At the DFT-LDA level, ordered Hf0.5Zr0.5C in #123 (uniaxial strain ∥ [100]: -3%) shows a c-axis lattice parameter of 4.631 Å, a density ρ of 10.11 g/cm³, an average nearest-neighbor distance of 2.283 Å, a d_min(Hf–first shell) of 2.283 Å, a distance from hafnium to the furthest atom in its first coordination sphere of 2.315 Å and a mean ε_trans of 0.671 %.
According to r²SCAN, wurtzite boron phosphide in #186 (pressure: 10 GPa) (remark: without LO-TO splitting) has a highest phonon wavenumber at q = 0 (without LO–TO splitting) of 859 cm⁻¹. Experiment gives BP (zinc blende, F-43m) at ambient pressure a highest zone-centre phonon of 794 cm⁻¹ (300 K, Raman scattering).
According to GGA-PBE, ZnCdMgTe3 in #156 has an elastic tensor component C13 of 23.68 GPa, an elastic tensor component C33 of 67.54 GPa, an elastic tensor component C44 of 12.75 GPa, a Poisson's ratio from the Hill-averaged bulk and shear moduli of 0.322, a longitudinal sound velocity v_l (polycrystalline) of 3.421 km/s and an isotropic aggregate V_S of 1.752 km/s.
At the GGA-PBEsol level, K2PtCl6-type MoRb2Cl6 (remark: doubtful: it includes the strain energy of another functional's geometry) shows a formation energy from the elements of -1.48 eV/atom. When MoRb2Cl6 (Fm-3m) is measured, the formation enthalpy is -1479 kJ/mol (single crystal, 298 K).
At the HSE06@PBE level, ordered Na0.5Li0.5S in #156 ((0001) biaxial strain, ε = +1.5%) shows a theoretical energy gap of 2.34 eV.
According to MACE-MPA-0 (machine-learned potential), nickel chloride in #225 (remark: doubtful: it includes the strain energy of another functional's geometry) has a formation energy from the elements of -0.15 eV/atom. As measured, NiCl2 (R-3m) has a formation enthalpy of -304.8 kJ/mol (298 K, JANAF review of thermochemical data).
At the GGA-PBEsol level, NiCoMn2 in #47 ((001) biaxial strain, ε = -0.5%) shows a distance from nickel to the furthest atom in its first coordination sphere of 2.471 Å and an out-of-plane strain normal to (001) of 0.285 %.
According to rev-vdW-DF2, AuAlTeSe in P4/nmm (-1% biaxial strain in the (001) plane) has a lattice constant a of 3.786 Å, a c-axis lattice parameter of 12.99 Å, a density ρ of 7.676 g/cm³, an average nearest-neighbor distance of 2.618 Å, a d_min(Au–first shell) of 2.678 Å and a distance from gold to the furthest atom in its first coordination sphere of 2.678 Å.
According to PET-OMat-S (machine-learned potential), cubic perovskite CaTlF3 has a lowest q = 0 optical phonon frequency ν_opt (minus sign if imaginary) of -39.05 cm⁻¹.
At the GGA-PBE level, ordered Ag2S0.5Te0.5 in #166 shows a formation energy from the elements of 0.01 eV/atom.
At the r²SCAN level, wurtzite manganese telluride (pressure: 3 GPa) shows a largest atomic spin magnetic moment of 4.457 Bohr magnetons. Measurements on MnTe (NiAs type, P63/mmc) at ambient pressure find an ordered moment of 5 μB (for Mn).
At the r²SCAN level, a sheet of ZrSnS4 shows an ionization potential of 6.93 eV.
At the AM05 level, TiNaNBr in #160 ((0001) plane strained biaxially by +3%, remaining dimensions unchanged) shows a theoretical energy gap of 0.00 eV.
According to r²SCAN, potassium zinc fluoride fluoroperovskite (uniaxial strain ∥ [001]: -2.4%) has a V/N of 13.1 Å^3/atom. Experiment gives unstrained KZnF3 (Pm-3m) a volume of 13.29 Å³/atom (diffraction).
At the DFT-LDA level, Hf2CaSrO6 in #123 shows a formation energy from the elements of -3.66 eV/atom.
According to PBEsol+D3, GaInPSb in #25 has a theoretical energy gap of 0.00 eV.
According to GGA-PBE, AlIn2As3 in #6 (uniaxial strain ∥ [100]: +1.2%) (remark: doubtful: the gap is so narrow that the bands may be inverted) has a conduction-band effective mass of 0.02 m0.
At the r²SCAN level, AlPt3 in Pm-3m (on the lattice of FePt3) (remark: without LO-TO splitting) shows a highest phonon wavenumber at q = 0 (without LO–TO splitting) of 213 cm⁻¹.
According to GGA-PBEsol, HgSnSeTe in #25 has a DOS within ~0.2 eV of E_F of 0.224 states/eV per atom and an average band velocity magnitude at E_F of 6.927 10⁵ m/s.
According to MACE-MPA-0 (machine-learned potential), Al3ScO6 in #146 ((0001) biaxial strain, ε = -1.5%) has a V/N of 9.3 Å^3/atom.
According to SevenNet-l3i5 (machine-learned potential), BiNaF2Br2 in #99 ((001) plane strained biaxially by +2%, remaining dimensions unchanged) (remark: without LO-TO splitting) has a highest phonon wavenumber at q = 0 (without LO–TO splitting) of 246 cm⁻¹.
At the GGA-PBEsol level, ZnGa2S4 in Ama2 shows a density ρ of 3.823 g/cm³, a lattice constant a of 7.456 Å, a cell length b of 7.449 Å and a c-axis lattice parameter of 10.42 Å. In the lab, ZnGa2S4 (defect chalcopyrite, I-4) shows a density of 3.8 g/cm³ (structure uncertain).
At the PET-OMat-S (machine-learned potential) level, Cu4WTi in #216 shows a lowest q = 0 optical phonon frequency ν_opt (minus sign if imaginary) of 96.10 cm⁻¹.
At the GGA-PBEsol level, CoFe2V in #123 (uniaxial strain ∥ [100]: -1.5%) (remark: doubtful) shows a V/N of 11.1 Å^3/atom.
According to GGA-PBEsol, double perovskite OsCaBa2O6 (pressure: 3 GPa) has a lattice constant a of 8.240 Å, a density ρ of 7.133 g/cm³, an average nearest-neighbor distance of 2.139 Å and an average nearest-neighbor distance at the 6-coordinate Os site of 1.906 Å. In experiments on OsCaBa2O6 (Fm-3m) at ambient pressure, a = 8.359 Å (diffraction).
At the GW (G0W0@PBE) level, zinc-blende AlP in F-43m (+1.6% biaxial strain in the (001) plane, other dimensions held) shows a theoretical direct band gap of 3.662 eV. Measurements on unstrained AlP (zincblende, F-43m) find a smallest direct gap of 3.63 eV (4 K, optical).
At the GGA-PBEsol level, Hf2TaSe6 in P-3m1 (remark: doubtful: it includes the strain energy of another functional's geometry) shows a formation energy from the elements of -1.13 eV/atom.
According to GGA-PBE, NaCl-type lanthanum arsenide ((001) biaxial strain, ε = -3.6%) (remark: without LO-TO splitting) has a highest phonon wavenumber at q = 0 (without LO–TO splitting) of 160 cm⁻¹.
At the MACE-MPA-0 (machine-learned potential) level, Sn2CuAg5 in #25 (uniaxial strain ∥ [100]: -1.5%) shows an E_strained − E_unstrained of 0.736 meV per atom and a uniaxial normal stress (compression negative) of -0.849 GPa.
At the DFT-LDA level, AlFe2V in #225 shows a V/N of 10.9 Å^3/atom.
According to GGA-PBEsol, Mn2PtNi5 in Cmmm (+2% uniaxial strain along [100]) has a lattice constant a of 7.307 Å, a cell length b of 7.142 Å, a c-axis lattice parameter of 3.534 Å, a density ρ of 10.78 g/cm³, an average nearest-neighbor distance of 2.493 Å and a d_min(Ni–first shell) of 2.473 Å.
According to revPBE, CoCuIn3 in P3m1 (+2% biaxial strain in the (11-20) plane) has a DOS within ~0.2 eV of E_F of 0.417 states/eV per atom.